Calculated properties

## KBiTeO6 (P312)
r²SCAN results
calculated band gap: 2.1 eV

## CaCu2SiS4 (I-42m)
r²SCAN results
calculated band gap: 2.1 eV

## Cs2CuPdI5 (P4/mmm)
r²SCAN results
calculated band gap: 0.2 eV

## NbRuAs (F-43m)
HSEsol results
calculated band gap: 1.0 eV

## Cs3CaH5 (Immm)
G0W0 with spin-orbit coupling results
calculated band gap: 4.9 eV

## Li3Cu3Zn2Al6SeS13 (P1)
HSE results
calculated band gap: 3.0 eV

## Ba4W3S7 (Fm-3m)
r2SCANh results
calculated band gap: 1.6 eV

## La3O3(O2)2 (C2/m)
HSE results
calculated band gap: 2.2 eV

## RbNb5O13 (Immm)
r²SCAN results
calculated band gap: 2.7 eV

## Y3Si (P4_2/n)
r²SCAN results
calculated band gap: 0.0 eV

## Zn4VS5 (P1)
r²SCAN results
calculated band gap: 1.0 eV

## YMgAlGeO6 (C2/c)
an optimally tuned hybrid with spin-orbit coupling results
calculated band gap: 6.8 eV

## Zn2Be2Se3S (Pmn2_1)
DD-r2SCANH with spin-orbit coupling results
calculated band gap: 4.1 eV

## NaGeTaO5 (C2/c)
B3LYP results
calculated band gap: 5.4 eV

## Ca2Pd2Sb (Fdd2)
r²SCAN results
calculated band gap: 0.0 eV

## rhombohedral Bi2Te3
HSE results
calculated band gap: 0.9 eV
experimental value: band gap 0.17 eV (rhombohedral tetradymite)

## Ba3Rh2O9 (P6_3/mmc)
r²SCAN results
calculated band gap: 1.0 eV

## Ca7In2O10 (P-1)
HSE results
calculated band gap: 4.6 eV

## double perovskite Ca2CoTaO6
r²SCAN results
calculated band gap: 1.6 eV

## WTe2 (R3m)
r2SCAN+rVV10 results
calculated band gap: 1.1 eV
experimental value: WTe2 (1T'): band gap 0.06 eV (monolayer, film, epitaxial, approximate, spin-orbit gap, STS and ARPES)

## chalcopyrite CuAlS2 (I-42d)
r2SCANh results
calculated band gap: 3.0 eV
experimental value: band gap 3.49 eV (chalcopyrite, direct)

## Ba4TiO6 (I4/mmm)
HSE results
calculated band gap: 3.2 eV

## NdGaO3 (Pnma)
HSE results
remark: 4f levels left out
calculated band gap: 5.5 eV
experimental value: band gap 3.8 eV (single crystal)

## NaLi2Ti8Ga9 (P4/nmm)
r2SCAN+rVV10 results
calculated band gap: 0.0 eV

## Rb2BeSiS4 (C2/c)
HSE results
calculated band gap: 3.6 eV

## Hf2N2Po (C2/c)
HSEsol results
calculated band gap: 1.4 eV

## TlCu3O2 (R-3m)
r2SCAN+U+rVV10 results
calculated band gap: 1.1 eV

## MoO3 (P2_12_12_1)
HSE results
calculated band gap: 3.1 eV
experimental value: MoO3 (orthorhombic alpha-MoO3, Pnma): band gap 3.2 eV

## GaAlSb2 (I-42d)
QSGW results
calculated band gap: 1.7 eV

## Bi4MgS7 (P-3m1)
HSE06 with spin-orbit coupling results
calculated band gap: 0.7 eV

## Hf3N4 (I-43d)
HSE results
calculated band gap: 2.9 eV
experimental value: Hf3N4 (cubic (c-Hf3N4), I-43d): band gap 1.8 eV

## Ca2Pd (P-62m)
r²SCAN results
calculated band gap: 0.0 eV